Computed values

Q: What does r²SCAN give for Ti₄Fe₃Zn₅ (P6̄m2)?
A: The cell volume per atom is 14.2 Å^3/atom.

Task: estimate the r2SCAN+rVV10 result for beta-NiAs₂.
Answer: cell volume per atom 16.1 Å^3/atom
Measurements on it find a volume of 16.29 Å³/atom (diffraction).

Task: estimate the r2SCAN+U result for ZnNiFeInO5 (P3m1).
Answer: cell volume per atom 11.4 Å^3/atom

Q: What does r2SCAN+rVV10 give for K2Mg3SiAs4 (C222)?
A: The cell volume per atom is 25.5 Å^3/atom.

Task: estimate the r2SCAN+U+rVV10 result for Ni2PdSnO5 (P1).
Answer: cell volume per atom 10.9 Å^3/atom

Task: estimate the r²SCAN result for TaW₂N₅ (P2₁/c).
Answer: cell volume per atom 10.3 Å^3/atom

Task: estimate the r²SCAN result for Y₂Ge₂VN₅ (P2₁) (nonmagnetic calculation).
Answer: cell volume per atom 14.3 Å^3/atom

Task: estimate the r²SCAN result for La₃GdRuI₅ (P1).
Answer: cell volume per atom 38.9 Å^3/atom